[r2SCAN meta-GGA] chalcopyrite silver aluminum selenide: atomic volume = 25 Å³ per atom [observed: volume = 23.83 Å³/atom (diffraction)]
[SevenNet-l3i5 (machine-learned potential)] BaAgAlGaSn (C2): atomic volume = 26 Å³ per atom
[MACE-MPA-0 (machine-learned potential)] Pb5CdS6 (C2/m): atomic volume = 26 Å³ per atom
[BLYP] Sr2Ni3Pd3Sn (P1): atomic volume = 20 Å³ per atom
[MS2] SrVSbO6 (Cm): atomic volume = 14 Å³ per atom
[PET-OMat-S (machine-learned potential)] Ti2MoAl3 (Cmmm): atomic volume = 16 Å³ per atom
[PET-MAD-S 1.6 (machine-learned potential)] LaPdP (P63/mmc): atomic volume = 21 Å³ per atom
[PET-OMAD-S (machine-learned potential)] MgSc3In2 (P-3m1): atomic volume = 22 Å³ per atom